First-principles data

Calculations on alpha-sodium hexafluoroarsenate(V) with r²SCAN yield a calculated band gap of 6.68 eV.
Calculations on CaGeF6 in R-3 with r²SCAN yield a volumetric mass density of 3.31 g/cm³, an E_hull (compound itself excluded from the hull) of -39 meV per atom and a cohesive energy (E_coh) of 4.68 eV atom⁻¹.
With r2SCAN+rVV10, we obtain for Cs3Ga2BTe2S4 in C2/c a bulk modulus K of 17 GPa.
With r²SCAN, we obtain for ZnCo2S4 in Fd-3m a ΔH_f of -0.65 eV atom⁻¹.
With r2SCAN+rVV10, we obtain for Pt9Te7 in R3m a bulk modulus K of 98 GPa.
With HSE, we obtain for Ba9Sb2Te6 in R-3 a calculated smallest direct gap of 1.63 eV.
With r2SCAN+rVV10, we obtain for SrYGaGeO6 in Pc a ΔH_f of -2.79 eV atom⁻¹.
With a hybrid's calculation of manganese's light (HSE06 ΔSCF on r2SCAN+U's structure, scaled to measurement), we obtain for Sr-åkermanite (Sr2MgSi2O7) in P-421m an E_em(Mn²⁺) of 2.32 eV.
With r2SCAN, Reuss's bound at 300 K, we obtain for Pb2Y2O7 in Fd-3m a bulk modulus in the Reuss approximation at T = 300 K from the r2SCAN meta-GGA of 151.2 GPa.
With r²SCAN, we obtain for Co2RuAl2Te in P4/nmm a maximum on-site magnetic moment of 1.32 μB, a saturation magnetization of 0.00 T, an abs((N_↑ − N_↓)/(N_↑ + N_↓)) at E_F of 0.00 % and an energy gain of the FM state over the most stable alternative spin configuration of -39.9 meV per magnetic atom.
With r²SCAN, we obtain for the (110) surface of ZrGaAlSi in I-4m2 a work function Φ of 3.99 eV.
With r²SCAN, we obtain for Y4Rh3Pt9 in R-3m a volume of 18.0 Å³ per atom.
With r2SCAN+U, we obtain for MnFeCrO4 in Imma a calculated band gap of 1.63 eV.
Calculations on a neutral Ni vacancy defect in Li3Hf9Ni3Pd5PtAl3Sn6 in Cm (Ni-rich) with r²SCAN yield an E_f of 2.74 eV.
With r²SCAN, we obtain for Sc3Ni in Cmcm a ΔH_f of -0.24 eV atom⁻¹.
Calculations on SrLa3Al4O12 in P4/mmm with r²SCAN yield a volume of 10.9 Å³ per atom.